Formula	Symmetry	Case	Method	Remark	Result	observed
NiPtAg2O4	#10	-3% [010] uniaxial strain	PBEsol	without LO-TO splitting	highest zone-center phonon frequency 653 cm-1	-
GeZr2S3Se3	#156	+1.5% (10-10) biaxial strain, out-of-plane dimension fixed	r²SCAN+rVV10	-	mean distance to the nearest neighbour 2.564 Å; shortest distance from Se to its first shell of neighbours 2.564 Å; longest distance from Se to its first shell of neighbours 2.691 Å	-
BN (boron nitride)	#216	(111) biaxial strain, ε = +1%	LDA	-	volume 6 Å³/atom	unstrained BN (F-43m): volume 5.91 Å³/atom (diffraction)
ZB indium phosphide	-	[001]–[110] shear strain: +3.6%	MACE-MPA-0 (machine-learned potential)	-	energy relative to the unstrained cell 4.191 meV/atom; shear stress 1.397 GPa	-
cubic ReO3	Pm-3m	at 3 GPa	HSEsol	-	volume 13 Å³/atom	ReO3 (Pm-3m) at ambient pressure: volume 13.02 Å³/atom (diffraction)
NbO	Pm-3m	-1% uniaxial strain along [111]	WC	-	volume 12 Å³/atom	unstrained NbO (Pm-3m): volume 12.44 Å³/atom (diffraction)
BaSr2O3	#71	-	rigid-ion Morse (force field)	-	bulk modulus 55 GPa	-
TaAu2Cu	#99	-	PBEsol	-	volume 16 Å³/atom	-